Br on O's site in forsterite (Mg2SiO4) (Pnma) was studied in the study of a defect in HSE06 (with r2SCAN's lattice and size correction), where its bromine donor binding energy below the conduction band edge with the HSE06 hybrid functional equals 1.15 eV, its HSE06 acceptor ionisation energy of the defect, measured from the top of the valence band equals 5.56 eV and its distance of the deepest charge transition level from the closer band edge, calculated with HSE06 equals 1.15 eV.

Within r2SCAN, Nb2CuZn2Al (Cmcm) is found to have a K0 of 162 GPa.

Within r2SCAN, BaTiO3 (Cmcm) is found to have a net magnetization of 0.00 μB per atom.

Zn5OS4 (I-4) (pH: 7) was studied in a Pourbaix diagram (r2SCAN, with tabulated energies of ions and oxides), where its Pourbaix decomposition energy at pH 7 and 1.23 V equals 3.19 eV/atom, its fraction of non-O, non-H atoms dissolved or released as gas at pH 7 and 1.23 V equals 100 % and its volume of oxygen-bearing solid decomposition products relative to the original volume at 1.23 V and pH 7 equals 0.0.

The (0001) face of CaNi5Pt42 (P-6m2) was studied in r2SCAN, where its E_surf equals 1.25 J/m².

Ca8As2S5 (Cmc21) was studied in r2SCAN, where its ρ equals 2.79 g/cm³, its E_compound − E_competing phases equals 36 meV per atom and its cohesion energy equals 4.54 eV/atom.

In2TeS4 (I4/m) was studied in DD-r2SCANH with spin-orbit coupling, where its theoretical band gap equals 2.67 eV.

Within r2SCAN, Pd2CuAs6 (Pca21) is found to have an enthalpy of formation of -0.19 eV/atom.

Within r2SCAN, Ta2AlC MAX phase is found to have an enthalpy of formation of -0.59 eV/atom.

Within r2SCAN, LiTi16Ta5C14O9 (Cm) is found to have a modulus of elasticity in shear of 88 GPa and a modulus of elasticity in tension of 219 GPa.

Within HSE06, rock-salt InN (Fm-3m) is found to have a theoretical smallest direct band-gap energy Eg,dir of 1.92 eV and a theoretical Eg (with SOC) of 1.03 eV. When InN (P63mc) is measured, the band gap is 0.7 eV (300 K, direct). When InN (phase not stated) is measured, the band gap is 0.7 eV (298 K, low doping, approximate).

KYHgTe3 (Cmcm) was studied in r2SCAN+rVV10, where its net magnetization equals 0.00 μB per atom.

Within r2SCAN+U, Tl2Ba5Mn5(SO4)12 (P2) is found to have a modulus of elasticity in shear of 24 GPa and a modulus of elasticity in tension of 58 GPa.

Within r2SCAN, NiRh8 (I4/mmm) is found to have a K0 of 273 GPa.

Within PBEsol, HfTiFe2 (P4/mmm) is found to have a net magnetization of 0.00 μB per atom.

The (011) face of Ca3Ag8BeV16O48 (P1) was studied in r2SCAN, where its E_surf equals 0.52 J/m².

CuHgZnAlTe4 (I-4) was studied in r2SCAN+rVV10, where its enthalpy of formation equals -0.37 eV/atom.

Within HSEsol, Tl2GeO3 (C2/c) is found to have a theoretical smallest direct band-gap energy Eg,dir of 2.38 eV, a theoretical Eg (with SOC) of 2.28 eV, a ρ of 7.69 g/cm³ and an E_compound − E_competing phases of 27 meV per atom.

Within r2SCAN+rVV10, Mg2TeS (Pna21) is found to have an enthalpy of formation of -1.32 eV/atom.

Within HSE06, MgIn14TcO24 (P1) is found to have a theoretical smallest direct band-gap energy Eg,dir of 2.22 eV.

Within r2SCAN, the (0001) face of Hf3Ti2N6 (P63/mmc) is found to have a work function of 4.16 eV.

Within r2SCAN, LuSc2P3 (P-3m1) is found to have a net magnetization of 0.00 μB per atom.

Within r2SCAN+rVV10, IrPtB (Pnma) is found to have an average volume per atom of 12.1 Å³/atom.

The (310) surface of Ir3Si4 (Pnma) was studied in r2SCAN, where its work function equals 4.82 eV.

YIrO4 (P21/c) was studied in HSE06, where its theoretical smallest direct band-gap energy Eg,dir equals 1.27 eV.

The (01-11) face of Ca4Y7Bi4NbS8 (P3m1) was studied in r2SCAN, where its E_surf equals 0.50 J/m².

The (201) face of NaSn6Ge24MoTe32 (Cm) was studied in r2SCAN+rVV10, where its E_surf equals 0.34 J/m².

Within r2SCAN, In4Sn3O12 (P-1) is found to have a donor level depth EC − ED (hydrogenic model) of 11.5 meV, a hydrogenic donor radius of 37.1 Å and a static dielectric constant for point-charge screening of 16.8.

Within r2SCAN, CaZr2O2 (R-3m) is found to have an average volume per atom of 15.0 Å³/atom.

GeSi9 (I-4) was studied in HSE06+D3, where its average volume per atom equals 19.8 Å³/atom.

LiMg14InS16 (I4/mmm) was studied in HSE06, where its enthalpy of formation equals -1.51 eV/atom.

Within r2SCAN, the (131) face of Mn3B (Cmcm) is found to have an E_surf of 2.29 J/m².